Calculated properties

MgCd5As4 (space group Pbca)
functional: r2SCAN+rVV10
energy of formation: -0.24 eV/atom

Al5La9S21 (space group R3, rhombohedral)
functional: r2SCAN
hydrostatic piezoelectric coefficient: 8.7 pC/N
least principal strain coefficient in a field along the polar axis: -11.8 pC/N
largest piezoelectric shear coefficient: 34.5 pC/N
largest coupling of a shear thickness vibration: 9.8 %

Ac2CuO4 (space group I4/mmm, tetragonal)
functional: r2SCAN+U, harmonic
lowest optical phonon at Γ (negative if imaginary) by r2SCAN+U: 100 cm⁻¹
highest phonon at Γ without the LO shift by r2SCAN+U: 481 cm⁻¹
lowest phonon among the waves that double the cell (negative if imaginary) by r2SCAN+U: 48 cm⁻¹
most imaginary phonon (negative, or 0 if there is none) by r2SCAN+U: 0 cm⁻¹
top of the phonon spectrum by r2SCAN+U: 537 cm⁻¹
mean phonon frequency by r2SCAN+U: 247 cm⁻¹

BiInNb5Ta (space group Pmm2, orthorhombic)
functional: PBEsol
energy of formation: 0.01 eV/atom

SnAs (space group Pnnm)
functional: r2SCAN+rVV10
density: 6.25 g/cm³
energy above competing phases: 57 meV/atom
cohesive energy: 3.30 eV/atom
states at Fermi level: 0.22 per eV per atom

Ag4AlCd4Ga3Se6Te6 (space group P2, monoclinic)
functional: r2SCAN
calculated band gap: 0.87 eV

B8N3Sc6V (space group P-3m1, trigonal), spin-orbit: if heavy
functional: r2SCAN
phonon-limited resistivity at 300 K along the best direction in r2SCAN, with any correction for spin-orbit coupling: 14.03 μΩ cm
ratio of the highest to the lowest resistivity by direction in r2SCAN, with any correction for spin-orbit coupling: 11.04
phonon-limited resistivity at 77 K by Ziman's formula in r2SCAN, with any correction for spin-orbit coupling: 0.56 μΩ cm
rise of the phonon-limited resistivity with temperature at 300 K: 0.551 % per K
Drude lifetime of the electrons at 300 K in r2SCAN, with any correction for spin-orbit coupling: 30.4 fs
plasma energy in r2SCAN, with any correction for spin-orbit coupling: 2.83 eV

thallium bismuth ditelluride (space group R3m, rhombohedral)
functional: HSE06+D3
energy of formation: -0.29 eV/atom

GeMn8SbTe4 (space group Cmmm, orthorhombic), double counting: fixed, bands: r2scan, kelvin: 600
functional: r2SCAN+DMFT at 600 K with a fixed double counting
resistivity's change with a tenth of the assumed scattering rate: 2 %
paramagnet's power factor at 600 K by DMFT: 1.5 μW/(cm K²)
paramagnet's electronic thermal conductivity at 600 K by DMFT: 1.2 W/(m K)

HfPtTe4 (space group P2_1/m, monoclinic)
functional: vdW-DF3-opt2
volume: 27.9 Å³/atom

CaO2Zn(01-11) surface (space group P3m1, trigonal)
functional: r2SCAN
surface energy: 0.67 J/m2

Al2La3O9Sc (space group P-3c1, trigonal)
functional: r2SCAN
energy of formation: -3.67 eV/atom

SiC2 (space group R-3m), temperature: 900, bands: hse06, carriers: holes, doping: 19
functional: r2SCAN's bands fitted to HSE06's (with spin-orbit coupling)
band gap of the bands used, in HSE06 with spin-orbit coupling: 1.58 eV

F2Hf2O9Pb3 (space group C2/c, monoclinic)
functional: G₀W₀@r2SCAN
electrons' onset of fast impact ionisation by G0W0: 7.8 eV
holes' onset of fast impact ionisation by G0W0: 3.6 eV
lifetime of electrons 15 eV above the conduction bottom by G0W0: 2.04 fs
calculated band gap by G0W0, as the ionisation rates use it: 1.52 eV

Ge3MgTe4 (space group R3m, rhombohedral)
functional: r2SCAN+rVV10
energy of formation: -0.28 eV/atom

SiO2 (space group I-4)
functional: r2SCAN
largest coupling of a longitudinal thickness vibration: 0.3 %
largest longitudinal piezoelectric strain coefficient: 1.9 pC/N
largest longitudinal piezoelectric stress coefficient: 0.10 C/m²
largest transverse coefficient e31,f of a clamped film: 0.10 C/m²
largest longitudinal piezoelectric voltage coefficient: 53.0 mV m/N
largest harvesting figure e31,f²/ε: 0.3 GPa

Pd3Te4 (space group Fd-3m), no spin
functional: r2SCAN
volume: 25.4 Å³/atom

InAlTe2 (space group R3m)
functional: r2SCAN+rVV10
volume: 33.2 Å³/atom

GeSn3Te4 (space group R3m, rhombohedral)
functional: HSE06
calculated least direct gap: 0.66 eV

In4Se2Te (space group Pnnm, orthorhombic), temperature: 600, bands: hse06, carriers: electrons, doping: 19
functional: r2SCAN's bands fitted to HSE06's (with spin-orbit coupling)
band gap of the bands used, in HSE06 with spin-orbit coupling: 0.52 eV

Cu2AuTaTe4 (space group P-42m)
functional: an optimally tuned hybrid (PBE-based)
tuned share of exact exchange at short range: 25.2 %
spread of the Wannier function that it's tuned on: 3.22 Å²

Zr2TiO3 (space group P-62m)
functional: r2SCAN+U
energy of formation: -2.84 eV/atom

lithium metagallate (space group I-42d, tetragonal), temperature: 300
functional: Boltzmann equation in PET-MAD, on a structure that the potential relaxed and DFT didn't
mean lattice thermal conductivity at 300 K by the Boltzmann equation in a learned potential: 21.42 W/(m K)
lattice thermal conductivity in its best direction at 300 K by the Boltzmann equation in a learned potential: 26.64 W/(m K)
lattice thermal conductivity in its worst direction at 300 K by the Boltzmann equation in a learned potential: 18.81 W/(m K)
ratio of the best direction's lattice thermal conductivity to the worst's at 300 K by the Boltzmann equation in a learned potential: 1.42
mean lattice thermal conductivity with one isotope of each element at 300 K by the Boltzmann equation in a learned potential: 21.94 W/(m K)
mean width of the phonons, as a share of their frequency, at 300 K by the Boltzmann equation in a learned potential: 0.87 %
measured: LiGaO2 (Pna21): thermal conductivity = 17 W/(m K) (single crystal, 295 K, 3-omega)

CsZnInAs2 (space group I-4m2)
functional: HSE06+D3
calculated band gap: 0.74 eV

La2O8S2Ta3 (space group Pnnm, orthorhombic)
functional: HSE06
calculated band gap: 1.82 eV

LiNi2Sn (space group Fm-3m, cubic), spin-orbit: if heavy
functional: the Boltzmann equation for a metal (on r2SCAN's electron-phonon coupling, with PBEsol's spin-orbit correction)
phonon-limited resistivity at 300 K: 9.57 μΩ cm
phonon-limited resistivity at 300 K along the best direction in r2SCAN, with any correction for spin-orbit coupling: 9.57 μΩ cm
ratio of the highest to the lowest resistivity by direction in r2SCAN, with any correction for spin-orbit coupling: 1.00
mean free path of electrons at 300 K in r2SCAN, with any correction for spin-orbit coupling: 10.7 nm
Drude lifetime of the electrons at 300 K in r2SCAN, with any correction for spin-orbit coupling: 12.4 fs
resistivity at 300 K of a square wire 8 nm wide in r2SCAN, with any correction for spin-orbit coupling: 21.4 μΩ cm

LiZn3 (space group Pnma, orthorhombic)
functional: r2SCAN
mean linear thermal expansion at 300 K in the full quasi-harmonic approximation by r2SCAN: 35.2 10⁻⁶/K
share of the positive part of the expansion at 300 K that modes with a negative Grüneisen parameter cancel, by r2SCAN: 0.00 %
product of Young's modulus and the square of r2SCAN's mean linear expansion at 300 K: 73.9 J/(m³ K²)

Ag2BInS4 (space group I-4, tetragonal)
functional: HSE06
calculated least direct gap: 2.39 eV

Ni2O7Pr2 (space group Fd-3m, cubic)
functional: r2SCAN
remark: 4f moments left out
net moment: 0.00 μB/atom

Li3Mg3Pd3Si2P (space group Imm2)
functional: r2SCAN
net moment: 0.00 μB/atom

hafnium(III) nitride (space group P6_3/mmc, hexagonal)
functional: r2SCAN, for the best-conducting or the mean polarisation
remark: above a zero of ε1 at 0.40 eV that is too damped to count
energy of the lowest plasmon for the best-conducting or the mean polarisation: 3.31 eV

Cu3GeO4 (space group P2/m, monoclinic)
functional: r2SCANh
calculated band gap: 1.90 eV